Computed values

Compound; Symmetry; System; observed; Functional; Remark; Result
Zn3Ta2O8; C2/c; Cu on the Zn site (site 2 of 2), 1 out of 6; -; r²SCAN+D3(BJ)-ATM; -; substitutional energy 2.47 eV
Fe4Pt4Ni; I4/mmm; (100) surface plane, 4.0 Å thick film; -; GGA-PBEsol; -; surface energy γ 2.57 J/m²
Ti2Sn; I4/mmm; -; Ti2Sn (P63/mmc): volume 17.81 Å³/atom (diffraction); MACE-MPA-0 (machine-learned potential); -; volume 18.3 A^3/atom
akimotoite (magnesium metasilicate); -; Fe on the Si site, 1 out of 14; -; r2SCAN meta-GGA; -; "a 4.751 Å; cell length c 13.57 Å; average bond length at the dopant site (6 nearest neighbors) 1.916 Å; change in cell volume per atom 0.924 %"
LaAlGeO5; C2/c; H on the O site (3-fold site), 1 out of 20; -; r2SCAN meta-GGA; -; "calculated largest spacing between adjacent energy levels near the Fermi level 4.384 eV; calculated gap between the highest occupied and lowest unoccupied levels 0.000 eV"
Sn4GeS4Se6; P3m1; neutral S vacancy (site 1 of 4), supercell of 45 atoms; -; r²SCAN+D3(BJ); -; "mean radial displacement of the defect's first coordination shell (positive outward) 0.354 Å; largest atomic shift in the host crystal 1.184 Å"
TiPt4Se5Te5; P3m1; P on the Te site (site 2 of 5), doped with 6.67% phosphorus; -; rVV10; -; "a 3.930 Å; cell length c 27.34 Å; average bond length at the dopant site (3 nearest neighbors) 2.420 Å; change in cell volume per atom -1.167 %"
CaCu6Si2; P4/mmm; neutral Si-on-Cu antisite (6-fold site), 36-atom cell; -; HSE03; -; DOS within ~0.4 eV of E_F 0.245 states/eV per atom
Rb4Mg4Bi3As; I4mm; -; -; GGA-PBEsol; -; volume 33.5 A^3/atom
Sc4Ag2ZnGa; R-3m; (11-20) surface, 7.1 Å film; -; r²SCAN+SOC; doubtful: it includes the strain energy of another functional's geometry; surface energy γ 1.33 J/m²
Ni4Cu; I4/m; (110) surface, 3.9 Å film; -; GGA-PBEsol; -; electron work function 4.62 eV
CrPt2Au; P4/mmm; Zn on the Pt site, 1 out of 16; -; GGA-PBEsol; -; "DOS within ~0.4 eV of E_F 0.774 states/eV per atom; spin polarisation near the Fermi level 80.11 %; net spin magnetic moment per cell 27.04 Bohr magnetons; maximum site-projected spin moment 3.106 Bohr magnetons"
At2Br; C2; sheet, 1 layer; -; DFT-LDA; -; electron affinity χ 5.22 eV
TaPtZn2; P4mm; -; -; PET-OMat-S (machine-learned potential); -; "second-order elastic constant C44 91.65 GPa; Poisson's ratio (Voigt–Reuss–Hill average) 0.298; longitudinal sound speed in the polycrystalline material 4.087 km s⁻¹; transverse sound velocity v_t of the polycrystalline aggregate 2.194 km s⁻¹; elastic-constant Debye temperature T_D 292.9 K"
WMoRuNi; Pmm2; Fe substituting for Mo, 1 in 8; -; r²SCAN+rVV10; -; substitutional energy 0.68 eV
KAuTe; P6_3/mmc; -; -; r²SCANh; -; calculated gap between the highest occupied and lowest unoccupied levels 0.000 eV
SrNi2As2O8; R-3; -; -; GGA-PBEsol; -; maximum site-projected spin moment 1.563 Bohr magnetons
BaLaAu4; -; film with its surfaces parallel to the (11-20) planes, slab thickness of about 7 Å, surface indexed in the ordered cell; -; mTASK; doubtful; DOS within ~0.2 eV of E_F 0.484 states/eV per atom
Nb3Te4; P6_3/m; I on the Te site (6-fold site), 1 out of 16; -; r²SCAN+rVV10+SOC; -; DOS within ~0.4 eV of E_F 0.393 states/eV per atom
TiTaAl; -; film with its surfaces parallel to the (10-10) planes, roughly 8 Å in thickness, outermost Al sites occupied by In; -; HSE06 hybrid DFT; -; electron work function 4.09 eV
stannite-type copper cadmium tin sulfide; -; Fe on the Cu site, 1 out of 8; undoped Cu2CdSnS4 (tetragonal, I-42m): band gap 1.4 eV; HSE06 hybrid DFT; -; "calculated largest spacing between adjacent energy levels near the Fermi level 0.463 eV; net spin magnetic moment per cell 3 Bohr magnetons; maximum site-projected spin moment 2.908 Bohr magnetons"
CaSn2S5; P-1; (110) surface plane, 7.7 Å thick film; -; GGA-PBEsol; -; valence band maximum below the vacuum level 6.27 eV
gamma′-Pt3Al; -; -; Pt3Al (P4/mbm): formation enthalpy -280 kJ/mol (quoted from the de Boer 1988 and Pretorius 1991 compilations); r²SCAN+rVV10; -; ΔH_f -0.71 eV per atom
Sr2Au4GaAl3; P-4m2; -; -; GGA-PBEsol; -; DOS within ~0.4 eV of E_F 0.456 states/eV per atom